DFT results

When FeNbSb [F-43m] is calculated with r2SCAN+rVV10, the V/N is 17.2 Å³ per atom.
When WTe2 [R3m] is calculated with rVV10, the V/N is 26.8 Å³ per atom.
When Au2P2Si [Cmcm] is calculated with LDA, the V/N is 18.8 Å³ per atom.
When InN2Y [I4_1/amd] is calculated with PBE, the V/N is 14.0 Å³ per atom.
When L10 FeNi [P4/mmm] is calculated with PBE, the V/N is 11.3 Å³ per atom. In experiments on it, the volume is 11.49 Å³/atom (diffraction).
When Mo5W2 [C2/m] is calculated with EAM (force field), the V/N is 15.8 Å³ per atom.
When Pd3Rb2Se4 [Fddd] is calculated with PET-OMAD-S (machine-learned potential), the V/N is 26.4 Å³ per atom.
We ran optB88-vdW on 1T-NbS2 [P-3m1] and found that its V/N is 19.7 Å³ per atom.
When AlCl3 [C2/m] is calculated with PET-OMAD-S+D3(BJ) (machine-learned potential), the V/N is 21.1 Å³ per atom. When it is measured, the volume is 22.09 Å³/atom (diffraction).
We ran SevenNet-0 (machine-learned potential) on As4CZr4 [I4/mmm] and found that its V/N is 26.9 Å³ per atom.
We ran MACE-MPA-0 (machine-learned potential) on AsCLaZn2 [P4mm] and found that its V/N is 19.2 Å³ per atom.
When ordered In0.5Ga0.5N [P-4m2] is calculated with GFN1-xTB (tight binding), the V/N is 14.8 Å³ per atom.